Sr<sub>4</sub>TaP (P-3m1, no. 164) by PET-OMat, harmonic, on a structure that the potential relaxed and DFT didn't → lowest optical phonon at Γ (negative if imaginary) by a learned potential 2 cm⁻¹, highest phonon at Γ without the LO shift by a learned potential 264 cm⁻¹, lowest phonon among the waves that double the cell (negative if imaginary) by a learned potential 1 cm⁻¹, most imaginary phonon (negative, or 0 if there is none) by a learned potential 0 cm⁻¹, top of the phonon spectrum by a learned potential 264 cm⁻¹, mean phonon frequency by a learned potential 104 cm⁻¹
Ni<sub>2</sub>C (R-3m, no. 166) by r2SCAN → largest atomic moment 0.86 μB, magnetisation 0.59 T, size of the spin polarisation at Fermi level 71 %, lead of parallel spins over the best other order 8 meV per magnetic atom
Y2O3 (R3) by r2SCAN → volume 17.9 Å³ per atom [experiment: Y2O3 (Ia-3): volume = 14.91 Å³/atom (diffraction)]
RbSb (P2<sub>1</sub>2<sub>1</sub>2<sub>1</sub>, no. 19) by the RPA on formation and cohesion (on r2SCAN's orbitals) → formation energy by the RPA -0.53 eV per atom [experiment: formation enthalpy = -100 kJ/mol, or -0.5182 eV/atom (298.15 K, National Bureau of Standards selected value)]
Ir<sub>4</sub>CuIn<sub>4</sub> (Imm2, no. 44) by r2SCAN → volume 18.5 Å³ per atom
LuAg<sub>3</sub>Br<sub>6</sub> (P-31c, no. 163) by r2SCAN+rVV10 → volume 27.7 Å³ per atom
FrFe<sub>2</sub>Cl<sub>7</sub> (Aea2, no. 41) by r2SCAN+U → calculated least direct gap 2.80 eV
Cu<sub>6</sub>Si<sub>8</sub>CO<sub>22</sub>F<sub>4</sub> (P-1, no. 2) by r2SCAN+U+rVV10 (remark: the magnetic order is undecided) → net magnetic moment 0.15 μB per atom
LiMnSe2 (Pnnm) by r2SCAN → volume 19.1 Å³ per atom
BeCN<sub>2</sub> (Pnma, no. 62) by r2SCAN → bulk modulus 107 GPa
MoNSeO7 (P21/c) by r2SCAN+rVV10 → formation energy -1.11 eV per atom
Ta<sub>2</sub>MoC<sub>2</sub> (Fddd, no. 70) by r2SCAN → volume 12.5 Å³ per atom
VBO<sub>4</sub> (I4<sub>1</sub>/amd, no. 141) by HSE06 → Young's modulus in HSE06 465 GPa, shear modulus in HSE06 189 GPa, bulk modulus 291 GPa
BiSb<sub>2</sub>S<sub>5</sub> (C2, no. 5) by r2SCAN+rVV10 → density 5.05 g/cm³, energy above competing phases 16 meV/atom, cohesive energy 3.27 eV/atom
ZnGaSnSb<sub>3</sub> (R3m, no. 160) by r2SCAN+rVV10 → density 6.04 g/cm³, energy above competing phases 134 meV/atom, cohesive energy 2.75 eV/atom, states at Fermi level 0.44 per eV per atom
Li<sub>4</sub>C<sub>3</sub> (C2/m, no. 12), (100) surface by r2SCAN → surface energy 0.77 J/m²
ordered Zr<sub>0.5</sub>Ti<sub>0.5</sub>O<sub>2</sub> (C2, no. 5) by r2SCAN+U → density 4.34 g/cm³ [experiment: Zr0.5Ti0.5O2 (orthorhombic, Pbcn): density = 5.15 g/cm³ (theoretical density from unit cell)]
BiP<sub>2</sub>O<sub>6</sub>F (P2<sub>1</sub>/c, no. 14) by r2SCAN+rVV10 → density 4.89 g/cm³, energy above competing phases -8 meV/atom, cohesive energy 5.04 eV/atom
TlPb<sub>2</sub>BiO<sub>4</sub> (Cmm2, no. 35) by r2SCAN+rVV10 → formation energy -1.18 eV per atom
Ir2S3 (R-3c) by r2SCAN+rVV10 → volume 16.2 Å³ per atom
Cr<sub>2</sub>WSe<sub>5</sub> (P312, no. 149) by r2SCAN+rVV10 → volume 21.2 Å³ per atom
K<sub>3</sub>As (P6<sub>3</sub>/mmc, no. 194), (21-30) surface by r2SCAN+rVV10 → surface energy 0.35 J/m²
Ta<sub>3</sub>O<sub>4</sub>N (P321, no. 150) by r2SCAN → density 10.87 g/cm³, energy above competing phases 53 meV/atom, cohesive energy 7.47 eV/atom, states at Fermi level 0.01 per eV per atom
SbICl<sub>6</sub> (C2/m, no. 12) by optB86b-vdW → binding energy of chains 116 meV/Å, free chain's energy above the lowest solid 172 meV/Å